Calculated properties

anti-CdI2-type Ag₂F by PBE -> volume per atom 15.5 Å3/atom [expt.: volume = 14.56 Å³/atom (diffraction)]
gamma-Ge3N4 [Fd-3m] by PBE -> volume per atom 10.2 Å3/atom
La3Fe2AlO9 [Cmmm] by PBEsol -> volume per atom 11.0 Å3/atom
tetragonal Hf₂AgCd [P4mm, No. 99], ε_biax = +3% in the (001) plane by PW91 -> volume per atom 21.2 Å3/atom
tetragonal CuS [P4₂/mmc, No. 131] by PBE -> volume per atom 18.4 Å3/atom [expt.: CuS (P63/mmc): volume = 17.04 Å³/atom (diffraction)]
cubic CaSi₂ [Fm3̄m, No. 225] by vdW-DF -> volume per atom 25.9 Å3/atom [expt.: CaSi2 (P-3m1): volume = 22.25 Å³/atom (diffraction)]
Sn6S [P-31c], -1% biaxial strain in the (0001) plane by rev-vdW-DF2 -> volume per atom 26.0 Å3/atom
tetragonal PbBiSbTe₄ [I4̄m2, No. 119], at 1 GPa by r2SCAN -> volume per atom 35.1 Å3/atom